Calculated properties

We ran r2SCAN+U on Fe3(P2O7)2 in P21/c and found that its largest atomic moment is 4.00 μB, its magnetisation is 0.00 T and its lead of parallel spins over the best other order is -10 meV per magnetic atom. We ran r2SCAN+rVV10 on Co<sub>5</sub>TiSc<sub>2</sub>B<sub>2</sub> in No. 127 and found that its largest atomic moment is 0.67 μB, its magnetisation is 0.02 T and its size of the spin polarisation at Fermi level is 2 %. When FeMnB<sub>2</sub> in No. 11 is calculated with r²SCAN, the largest atomic moment is 2.17 μB, the magnetisation is 1.48 T, the size of the spin polarisation at Fermi level is 17 % and the lead of parallel spins over the best other order is 59 meV per magnetic atom. In the lab, FeMnB2 (alloy, Pnma) shows a saturation moment per atom of 0.6816 μB (magnetometry). When Cu<sub>2</sub>Sr<sub>3</sub>Si<sub>3</sub> in No. 38 is calculated with r²SCAN (remark: the magnetic order is undecided), the largest atomic moment is 0.02 μB, the magnetisation is 0.03 T and the size of the spin polarisation at Fermi level is 33 %. When TiSeBr in No. 11 is calculated with r2SCAN+D4, the largest atomic moment is 0.74 μB, the magnetisation is 0.00 T, the size of the spin polarisation at Fermi level is 0.00 % and the lead of parallel spins over the best other order is -19 meV per magnetic atom. When Y6VO12 in R-3 is calculated with r²SCAN, the largest atomic moment is 0.16 μB, the magnetisation is 0.05 T, the size of the spin polarisation at Fermi level is 100 % and the lead of parallel spins over the best other order is 13 meV per magnetic atom. We ran r²SCAN on Ga<sub>2</sub>FeMn in No. 123 and found that its largest atomic moment is 3.35 μB, its magnetisation is 0.00 T, its size of the spin polarisation at Fermi level is 0.00 % and its lead of parallel spins over the best other order is -88 meV per magnetic atom. When wolframite-type manganese molybdate is calculated with HSE, the largest atomic moment is 4.15 μB, the magnetisation is 0.00 T and the lead of parallel spins over the best other order is -13 meV per magnetic atom. When CoBi<sub>6</sub>O<sub>12</sub> in No. 2 is calculated with r²SCAN, the largest atomic moment is 2.03 μB, the magnetisation is 0.00 T and the lead of parallel spins over the best other order is -4 meV per magnetic atom. We ran r²SCAN on GdThAs2 in R-3m (remark: the magnetic order is undecided) and found that its largest atomic moment is 7.04 μB, its magnetisation is 0.00 T, its size of the spin polarisation at Fermi level is 0.00 % and its lead of parallel spins over the best other order is -5 meV per magnetic atom. We ran r²SCAN on Rh<sub>5</sub>Fe<sub>2</sub>Si in No. 123 and found that its largest atomic moment is 3.44 μB, its magnetisation is 0.94 T, its size of the spin polarisation at Fermi level is 25 % and its lead of parallel spins over the best other order is 32 meV per magnetic atom. We ran r²SCAN on WV<sub>7</sub> in No. 166 (remark: the magnetic order is undecided) and found that its largest atomic moment is 0.63 μB, its magnetisation is 0.00 T, its size of the spin polarisation at Fermi level is 0.00 % and its lead of parallel spins over the best other order is -4 meV per magnetic atom. We ran r2SCAN+U on MnNiDy<sub>2</sub>O<sub>6</sub> in No. 14 (remark: 4f moments left out) and found that its largest atomic moment is 2.70 μB, its magnetisation is 0.54 T and its lead of parallel spins over the best other order is 13 meV per magnetic atom. We ran r²SCAN on Ho<sub>4</sub>BS<sub>3</sub> in No. 166 (remark: 4f moments left out; the magnetic order is undecided) and found that its largest atomic moment is 0.35 μB, its magnetisation is 0.04 T, its size of the spin polarisation at Fermi level is 34 % and its lead of parallel spins over the best other order is 0.0 meV per magnetic atom. When GaLa<sub>4</sub>Si<sub>3</sub> in No. 25 is calculated with r²SCAN, the largest atomic moment is 0.18 μB, the magnetisation is 0.00 T and the size of the spin polarisation at Fermi level is 0.00 %. We ran r²SCAN on TaFe<sub>3</sub>Ba<sub>3</sub>Si<sub>2</sub>O<sub>14</sub> in No. 150 (remark: the magnetic order is undecided) and found that its largest atomic moment is 3.71 μB, its magnetisation is 0.17 T and its lead of parallel spins over the best other order is -28 meV per magnetic atom. We ran HSE on Na2CrF4 in P21/c (remark: the magnetic order is undecided) and found that its largest atomic moment is 3.11 μB, its magnetisation is 0.51 T and its lead of parallel spins over the best other order is 0.0 meV per magnetic atom. When Fe14CoSi in Cmmm is calculated with r²SCAN, the largest atomic moment is 2.80 μB, the magnetisation is 2.40 T, the size of the spin polarisation at Fermi level is 42 % and the lead of parallel spins over the best other order is 98 meV per magnetic atom. When TaFeSe<sub>3</sub> in No. 11 is calculated with r2SCAN+rVV10, the largest atomic moment is 2.70 μB, the magnetisation is 0.00 T, the size of the spin polarisation at Fermi level is 0.00 % and the lead of parallel spins over the best other order is -140 meV per magnetic atom. We ran r²SCAN on Ga<sub>3</sub>Ru<sub>4</sub>Sc in No. 229 (remark: the magnetic order is undecided) and found that its largest atomic moment is 0.23 μB, its magnetisation is 0.09 T, its size of the spin polarisation at Fermi level is 18 % and its lead of parallel spins over the best other order is 2 meV per magnetic atom. We ran r²SCAN on RuCr<sub>8</sub> in No. 139 and found that its largest atomic moment is 2.51 μB, its magnetisation is 0.00 T, its size of the spin polarisation at Fermi level is 0.00 % and its lead of parallel spins over the best other order is -253 meV per magnetic atom. When Y5Os2O12 in C2/m is calculated with r²SCAN, the largest atomic moment is 0.70 μB, the magnetisation is 0.00 T and the lead of parallel spins over the best other order is -27 meV per magnetic atom. We ran r²SCAN on Ca4GdSe5 in I4/mmm and found that its largest atomic moment is 7.08 μB, its magnetisation is 0.00 T, its size of the spin polarisation at Fermi level is 0.00 % and its lead of parallel spins over the best other order is -27 meV per magnetic atom. When Co<sub>3</sub>Fe<sub>13</sub> in No. 123 is calculated with r²SCAN, the largest atomic moment is 2.84 μB, the magnetisation is 2.51 T, the size of the spin polarisation at Fermi level is 48 % and the lead of parallel spins over the best other order is 197 meV per magnetic atom.